Compound & Symmetry & Method & B$_{0}$ [GPa] & lab value \\
\hline
scandium manganese germanide ScMnGe$_{2}$ & No. 55 & r²SCAN & 85 & - \\
titanium vanadium germanide Ti$_{3}$V$_{2}$Ge$_{3}$ & No. 193 & r2SCAN+rVV10 & 149 & - \\
WB4 & P63/mmc & r2SCAN+rVV10 & 308 & WB4 (hexagonal hP10, P63/mmc): bulk modulus = 262.5 GPa (single crystal, 295 K, single-crystal X-ray diffraction under pressure to 54 GPa) \\
tetragonal Cu2 Ga2 Sm1 & P4/nmm, #129 & r²SCAN & 102 & - \\
titanium germanide TiGe$_{53}$ & No. 216 & r²SCAN & 71 & - \\
Ca2Mn(PO4)2·2H2O & P-1 & r2SCAN+U+rVV10 & 90 & - \\
neodymium palladium arsenide Nd$_{2}$Pd$_{21}$As$_{6}$ & No. 225 & r²SCAN & 151 & - \\
FeNi$_{5}$Al$_{2}$ intermetallic & No. 55 & r²SCAN & 194 & - \\
niobium vanadium sulfide Nb$_{4}$VS$_{8}$ & No. 194 & r²SCAN & 87 & - \\
Ta$_{16}$AlC$_{8}$As$_{7}$ & No. 187 & r²SCAN & 227 & - \\
VBe7Sn8Sb16 & P1 & r²SCAN & 50 & - \\
scandium aluminum oxide Sc$_{4}$Al$_{2}$O$_{9}$ & No. 14 & r²SCAN & 155 & - \\
Cs3YTe3 & C2/m & r²SCAN & 12 & - \\
Mg$_{2}$Ag$_{6}$Ga$_{3}$ intermetallic & No. 2 & r²SCAN & 77 & - \\
LiBa$_{2}$Zn$_{16}$ intermetallic & No. 160 & r2SCAN+rVV10 & 64 & - \\
copper mercury telluride CuHg$_{2}$Te$_{3}$ & No. 44 & r2SCAN+rVV10 & 50 & - \\
D019 Fe$_{3}$Ga & - & GGA-PBEsol & 168 & - \\
NaFeAs$_{2}$O$_{7}$ & No. 14 & r2SCAN+U & 67 & - \\
BaMg8Al4 & I4/mmm & r²SCAN & 46 & - \\
vanadium molybdenum carbide VMoC & No. 156 & GGA-PBEsol & 261 & - \\
lithium tin phosphide Li$_{5}$SnP$_{3}$ & No. 15 & r²SCAN & 41 & - \\
La$_{2}$Ti$_{2}$O$_{7}$ (lanthanum dititanate) & No. 4 & r²SCAN & 145 & - \\
(NH$_{3}$OH)$_{2}$C$_{4}$O$_{4}$N$_{10}$·H$_{2}$O & No. 4 & r2SCAN+rVV10 & 27 & - \\
hafnium zirconium nitride Hf$_{2}$ZrN$_{2}$ & No. 166 & DFT-LDA & 223 & - \\
SiAs (silicon arsenide) & No. 164 & r2SCAN+D4 & 35 & - \\
La$_{16}$Ni$_{7}$TiIr$_{8}$O$_{48}$ & No. 2 & r2SCAN+U & 173 & - \\
Sc$_{2}$MgCu$_{3}$ intermetallic & No. 164 & r²SCAN & 89 & - \\
manganese cobalt silicide Mn$_{5}$Co$_{6}$Si & No. 71 & r²SCAN & 215 & - \\
tungsten oxide W$_{3}$O$_{8}$ & No. 55 & r2SCAN+U+rVV10 & 197 & - \\
lanthanum platinum silicide LaPtSi$_{2}$ & No. 63 & r²SCAN & 124 & - \\
Ti$_{3}$GaC$_{2}$ MAX phase & - & GGA-PBEsol & 173 & - \\
silver tin selenide Ag$_{3}$Sn$_{4}$Se$_{8}$ & No. 12 & r2SCAN+rVV10 & 59 & - \\